Calculated properties

L21 YPd2Sn, (110) slab, 7.1 Å film | HISS | computed bandgap energy 0.00 eV; vs experiment: bulk YPd2Sn (D0_3 (BiF3 type), Fm-3m): band gap = 0 eV (a metal, no gap)
MgSnCoF6 [P312], (11-20) surface, 10.6 Å film | HISS | computed bandgap energy 5.73 eV
ZrTiSn, (001)-oriented film, about 8 Å thick (on the ordered crystal's own axes), with Pb for the outermost Sn | DFT-PBEsol | computed bandgap energy 0.00 eV
K2AuCoO4 [Amm2] | r²SCAN+rVV10 | computed bandgap energy 1.26 eV
CdSnZn2Te4 [I-4, No. 82], (100) slab, 9.8 Å film | DFT-PBEsol | computed bandgap energy 0.78 eV
Sc2Ag2Al [Cmmm, No. 65], (110) slab, 4.2 Å film | DFT-r2SCAN | computed bandgap energy 0.00 eV
CaLa2RhS4O2 [P-1, No. 2] | DFT-HSE06 (remark: doubtful: the cells may be in different spin or electronic states, so their differences needn't come from the stated change) | computed bandgap energy 0.00 eV
RbNa2TaSe4 [I-42m], (100) surface, 11.3 Å film | DFT-HSE06 | computed bandgap energy 2.79 eV
Mg2ZnO3 [Cmc21, No. 36], (110) slab, 9.8 Å film | revTPSS | computed bandgap energy 2.62 eV
Cs2GeCl4Br2 [I4/mmm, No. 139] | SCAN+rVV10 | computed bandgap energy 2.08 eV
YC2 [Fmmm, No. 69] | MS-PBEl | computed bandgap energy 0.00 eV; vs experiment: YC2 (I4/mmm): band gap = 0 eV (a metal, no gap)
LaAu4 [I4/mmm, No. 139], (001) slab, 9.7 Å film | DFT-HSE06 | computed bandgap energy 0.00 eV
CuNiAl3 [Cmcm] | DFT-r2SCAN | computed bandgap energy 0.00 eV
Ta3Ni2 [I4/mmm, No. 139], (110) slab, 6.7 Å film | HSEsol | computed bandgap energy 0.00 eV
FeRhS4 [P21/c, No. 14], (010) slab, 11.0 Å film | DFT-HSE06 (remark: doubtful) | computed bandgap energy 0.96 eV
Sr2HfSnO6 [I4/m, No. 87], (100) slab, 8.5 Å film | PBE0@PBE | computed bandgap energy 4.97 eV